First-principles data

formula & space group & case & observed & functional & remark & result \\
\hline
rhombohedral Rb$_2$Cu$_6$SnGe & R3m & - & - & r2SCAN & - & energy of formation 0.19 eV/atom \\
orthorhombic PtGe$_3$Ni$_2$Si$_3$ & Amm2 & - & - & r2SCAN & - & volume 15.0 Å³/atom \\
tetragonal Nb$_8$Fe & I4/mmm & - & - & LDA & - & density of states within about 0.2 eV of the Fermi level 0.973 states/eV per atom \\
Al9In3N2 & P-3m1 & - & - & PBEsol & - & calculated band gap 0.00 eV \\
TaMo2B2 & P4/mbm & - & - & PBEsol+DMFT & - & largest lasting moment of a d shell in the paramagnet 0.000 μB; largest instantaneous moment of a d shell 1.707 μB; mass enhancement of the quasiparticles 1.054 \\
rhombohedral MnAl$_2$GeO$_6$ & R3 & same cell size and shape as MnAl$_2$SnO$_6$ & - & HISS & - & calculated band gap 5.00 eV \\
triclinic C$_4$H$_{10}$Br$_2$CuN$_{10}$ & P$\bar{1}$ & pressure: 2 GPa & - & r2SCAN+D3(BJ) & doubtful & hole mass (harmonic mean over directions) 2.699 m_e \\
Y5Sc3Sb8 & R-3m & - & - & MACE-MPA-0 (machine-learned potential) & - & lowest optical phonon at the zone centre (negative if imaginary) 59.45 cm⁻¹ \\
cubic HfCu$_4$Cd & F$\bar{4}$3m & - & - & HSE06 & - & Poisson's ratio (Hill average) 0.270; longitudinal speed of sound in a polycrystal 4.616 km/s; transverse speed of sound in a polycrystal 2.593 km/s; elastic Debye temperature 352.3 K \\
rhombohedral Te$_2$Se & R3m & (0001) in-plane biaxial strain of -2.4% & - & HSE06+D3 & - & volume 29.7 Å³/atom \\
hexagonal Mo$_4$AuGeC$_2$ & P$\bar{6}$m2 & - & - & r2SCAN & - & lattice constant a 3.130 Å; lattice constant c 12.85 Å; density 10.32 g/cm³; mean distance to the nearest neighbour 2.275 Å \\
monoclinic CoNi$_4$Cu$_3$ & P2/m & (001) in-plane biaxial strain of +1% & - & PBEsol & - & lattice constant a 4.341 Å; lattice constant b 2.483 Å; lattice constant c 8.057 Å; density 9.259 g/cm³; mean distance to the nearest neighbour 2.445 Å; shortest distance from Co to its first shell of neighbours 2.416 Å \\
hexagonal RbTiBr$_3$ & P6$_3$/mmc & (11$\bar{2}$0) biaxial strain, ε$_∥$ = -2.4%, ε$_⊥$ = 0 & - & OFR2 & doubtful & spin polarisation near the Fermi level 76.84 % \\
fct CoPt & - & (001) in-plane biaxial strain of -1.5% & unstrained CoPt (P4/mmm): volume = 13.34 Å³/atom (diffraction) & LDA & - & volume 12.4 Å³/atom \\
tetragonal SrCa$_4$Ag$_5$ & P4/mmm & (001) biaxial strain, ε$_∥$ = +1%, ε$_⊥$ = 0 & - & mTASK & doubtful & density of states within about 0.2 eV of the Fermi level 0.622 states/eV per atom \\
cubic IrRe$_3$ & Pm$\bar{3}$m & - & - & PET-OMat-S (machine-learned potential) & - & volume 14.9 Å³/atom \\